tetragonal SrTiO3 (I4/mcm) by HSE06 -> calculated band-gap energy 3.35 eV [experimental value: band gap 3.2 eV (single crystal, 4.2 K, spectroscopic ellipsometry)]
FePt (R-3m), (11-20) surface, 9.4 Å film by revPBE -> calculated band-gap energy 0.00 eV [experimental value: bulk FePt (P4/mmm): band gap 0 eV (metallic, no gap)]
PbS, (001) surface slab, approx. thickness 15 Å, Sn instead of the outermost Pb by LDA -> calculated band-gap energy 0.46 eV
NaLiH2 (P4/mmm) by GW (G0W0 from PBEsol) -> calculated band-gap energy 5.64 eV
Ge4Bi3SbSe10 (Pm) by HSE06 -> calculated band-gap energy 0.54 eV
AlGaSr (P6̄m2) by PW91 -> calculated band-gap energy 0.00 eV
W₃Ta₃C₅ (Cm) by LDA -> calculated band-gap energy 0.00 eV
BN (F-43m) by PBE0 -> calculated band-gap energy 6.55 eV [experimental value: band gap 6.4 eV (zincblende, 300 K, indirect)]
FeSi-type RuSi (P2₁3), (0 0 1) surface, d_slab = 11.7 Å by PBE+D2 -> calculated band-gap energy 0.00 eV [experimental value: bulk RuSi (P213): band gap 0.26 eV (electrical transport)]
WZ InAs, (101̄0) surface, d_slab = 7.4 Å by PBEsol -> calculated band-gap energy 0.81 eV [experimental value: InAs (wurtzite, P63mc): band gap 0.48 eV (nanostructure, 10 K, polarized photocurrent spectroscopy)]
Sn4S3Se (Pm), sheet, 1 layer by LDA -> calculated band-gap energy 0.89 eV [experimental value: SnS0.75Se0.25 (alloy, orthorhombic, Pnma): smallest direct gap 1.2 eV (film, UV-Vis transmission)]
corundum-type In₂O₃ (R3̄c) by r2SCAN -> calculated band-gap energy 1.80 eV [experimental value: optical gap 3.08 eV (rhombohedral (corundum-type), from the matched diffraction card and hexagonal indexing, powder, UV-visible absorption)]
TiZrPbSnO₆ (Pmm2) by GW (G0W0 from PBE) -> calculated band-gap energy 2.79 eV
B₂NP (P3m1) by GFN1-xTB (tight binding) -> calculated band-gap energy 1.18 eV
AlGaInAs₃ (P3m1), (112̄0) surface, d_slab = 8.2 Å by PBE+D3(BJ) -> calculated band-gap energy 1.17 eV
Pt4BiSb7 (R3) by SCAN -> calculated band-gap energy 0.00 eV